compound; space group; case; experiment; functional; V/N [Å3/atom]
GaAl2As3; I-4m2; at a pressure of 2 GPa; -; GFN1-xTB (tight binding); 21.8
RbInSe; P21/m; -; -; SOGGA; 32.5
D03 Fe3Ga; -; at a pressure of 6 GPa; Fe3Ga (Pm-3m) at ambient pressure: volume 12.67 Å³/atom (diffraction); rMS-RPBEl; 11.5
HfSn2S6; R-3; -; -; PET-OMat-S+D3(BJ) (machine-learned potential); 22.4
Nb2W2RuC5; P3m1; -; -; DFT (r2SCAN); 10.7
BaIn2Te4; Cccm; -; -; DFT-PBEsol; 36.6
Ag2HgSnS4; I-42m; +0.5% uniaxial strain along [001]; -; vdW-DF2; 27.9
ordered GaMo0.5W0.5O4F; P-4m2; +0.8% axial strain in the [100] direction; -; DFT-PBEsol; 13.2
Pb2TiSe2S2; Fmm2; -; -; DFT (r2SCAN); 30.5
silver(I) hexafluoroantimonate; R-3; at a pressure of 6 GPa; AgSbF6 (Ia-3) at ambient pressure: volume 14.70 Å³/atom (diffraction); HISS; 13.5
Ta3Ru; Pm-3n; -; -; OFR2; 16.7
TiMoS2Te2; P3m1; -; -; HSE06+D3(BJ); 20.5
CaSn2; P-3m1; -; -; hybrid DFT (HSE06); 30.6
TiNb2; Cmmm; -; -; DFT-PBEsol; 17.1
ordered KSe0.25S0.75; P3m1; -; -; DFT-PBEsol; 30.1
SrCa2SiCl2; Immm; -; -; rVV10; 27.8